{"formula": "alpha-quartz germanium dioxide", "case": "-0.75% uniaxial strain parallel to [1-100]", "xc": "HSE06", "lattice constant a [Å]": 5.040, "lattice constant c [Å]": 5.700, "density [g/cm³]": 4.140, "mean distance to the nearest neighbour [Å]": 1.735, "shortest distance from Ge to its first shell of neighbours [Å]": 1.735, "longest distance from Ge to its first shell of neighbours [Å]": 1.741, "experiment": "unstrained GeO2 (alpha-quartz type, P3221): a = 4.987, c = 5.652 Å (300 K, diffraction); unstrained GeO2 (hexagonal, P3121): density = 4.23 g/cm³ (298 K)"}
{"formula": "Fe13Ge3", "sg": "Pm-3m", "case": "-3% uniaxial strain along [111]", "xc": "PBEsol", "lattice constant a [Å]": 5.594, "density [g/cm³]": 8.962, "mean distance to the nearest neighbour [Å]": 2.358, "shortest distance from Fe to its first shell of neighbours [Å]": 2.338, "longest distance from Fe to its first shell of neighbours [Å]": 2.464, "mean transverse strain [%]": 0.598, "experiment": "unstrained Fe13Ge3 (Pm-3m): a = 5.763 Å"}
{"formula": "tetragonal Co5Fe2Ni", "sg": "I4/mmm", "case": "-2% uniaxial strain parallel to [001]", "xc": "PBEsol", "lattice constant a [Å]": 4.968, "lattice constant c [Å]": 6.822, "density [g/cm³]": 9.172, "mean distance to the nearest neighbour [Å]": 2.448, "shortest distance from Fe to its first shell of neighbours [Å]": 2.448, "longest distance from Fe to its first shell of neighbours [Å]": 2.484}
{"formula": "orthorhombic titanium monosilicide", "sg": "Cmmm", "case": "+1% uniaxial strain parallel to [001]", "xc": "r2SCAN", "lattice constant a [Å]": 3.642, "lattice constant b [Å]": 4.119, "lattice constant c [Å]": 3.843, "density [g/cm³]": 4.374, "mean distance to the nearest neighbour [Å]": 2.647, "shortest distance from Si to its first shell of neighbours [Å]": 2.647, "experiment": "unstrained TiSi (orthorhombic, Pnma): density = 4.34 g/cm³ (printed as specific gravity)"}